Simulation summary

We ran DFT-r2SCAN on BaTc<sub>2</sub>Ge<sub>2</sub> (I4/mmm) and found that its cell volume per atom is 22.0 Å³ per atom.
We ran r2SCAN+rVV10 on TiSI (Pmmn) and found that its cell volume per atom is 25.3 Å³ per atom.
We ran DFT-r2SCAN on TmLuO<sub>3</sub> (R32) and found that its cell volume per atom is 13.7 Å³ per atom.
When As2O3 (P21/c) is measured, the volume is 16.34 Å³/atom (298 K, diffraction). We ran DFT-PBE on As<sub>2</sub>O<sub>3</sub> (P-3m1) and found that its cell volume per atom is 11.9 Å³ per atom.